DFT results

orthorhombic scandium indium telluride ScInTe$_{3}$ [#36] by r²SCAN → shear modulus 11 GPa, Young's modulus 28 GPa
monoclinic potassium calcium tantalum oxide K$_{3}$Ca$_{2}$TaO$_{6}$ [#12] by r²SCAN → formation energy -2.72 eV per atom
rhombohedral calcium aluminum oxide Ca$_{3}$Al$_{2}$O$_{6}$(10$\bar{1}$1) surface [#166] by r²SCAN → surface energy 0.99 J/m²
tetragonal ordered MgTe$_{0.75}$Se$_{0.25}$ [#115] by the study of doping limits (r2SCAN+rVV10, against HSE06's band edges) → n-type doping limit below the conduction-band bottom -0.35 eV, p-type doping limit above the valence-band top 0.33 eV, lower doping limit -0.35 eV
orthorhombic LaCo$_{10}$Ga$_{3}$ intermetallic [#42] by r²SCAN → volume 13.3 Å³ per atom
rhombohedral InSiTe$_{3}$(0001) surface [#148] by band alignment in G0W0 (on r2SCAN's bands) → ionisation energy by G0W0 6.17 eV, electron affinity by G0W0 at the most stable face 4.74 eV
hexagonal Mg$_{3}$BN$_{3}$, Ag interstitial by r²SCAN (remark: may include the filling of a band) → binding energy of one added Ag atom -4.50 eV
orthorhombic potassium tin selenide K$_{4}$SnSe$_{4}$ [#62] by r2SCAN+rVV10 → density 3.21 g/cm³, energy above competing phases -34 meV/atom, cohesive energy 3.20 eV/atom [observed: K4SnSe4 (orthorhombic): density 3.13 g/cm³ (single crystal, calculated from X-ray cell)]
tetragonal ordered Ge$_{0.75}$Si$_{0.25}$ [#115] by HSE06 → theoretical least direct gap 1.17 eV
rhombohedral silver ruthenium vanadium fluoride Ag$_{8}$RuV$_{7}$F$_{48}$ [#148] by r²SCAN → density 4.14 g/cm³, energy above competing phases 0 meV/atom, cohesive energy 4.10 eV/atom
tetragonal YGa$_{6}$ intermetallic [#125] by r²SCAN → theoretical band gap 0.00 eV
orthorhombic titanium aluminum germanide TiAlGe(151) surface [#63] by r²SCAN → surface energy 1.47 J/m²
Hf4RhCu [Cmmm] by r2SCAN+rVV10 → shear modulus 64 GPa, Young's modulus 167 GPa
triclinic mercury cadmium iron telluride Hg$_{3}$Cd$_{8}$FeTe$_{12}$ [#1] by r2SCAN+rVV10 → net magnetic moment 0.00 μB per atom
triclinic iron aluminum silicide Fe$_{3}$Al$_{2}$Si$_{3}$(011) surface [#2], ISPIN = 1 by r2SCAN+rVV10 → surface energy 2.35 J/m²
trigonal ZnHfB$_{4}$C$_{16}$N$_{16}$ [#164] by r2SCAN+rVV10 (remark: the magnetic order is undecided) → net magnetic moment 0.05 μB per atom
Rb4MgBr6 [R-3c] by HSE06 → theoretical band gap 5.28 eV
hexagonal Nd$_{5}$Bi$_{3}$ intermetallic [#193] by r²SCAN → formation energy -0.95 eV per atom
Cr5Al8 [R3m] by r²SCAN → volume 14.9 Å³ per atom [observed: volume 14.25 Å³/atom (diffraction)]
monoclinic Ag$_{4}$In$_{4}$(TeO$_{4}$)(SeO$_{4}$)$_{7}$ [#8] by DD-r2SCANH with spin-orbit coupling → theoretical band gap 4.20 eV
orthorhombic KAsClF$_{3}$ [#61] by r²SCAN → volume 19.3 Å³ per atom
hexagonal YCuPb intermetallic [#186] by r²SCAN → density 8.89 g/cm³, energy above competing phases 21 meV/atom, cohesive energy 4.12 eV/atom, states at Fermi level 0.12 per eV per atom
Pt3Bi4Se2 [P31m] by r2SCAN+rVV10 → net magnetic moment 0.00 μB per atom
triclinic CaAsP$_{2}$ [#2] by r²SCAN → bulk modulus 51 GPa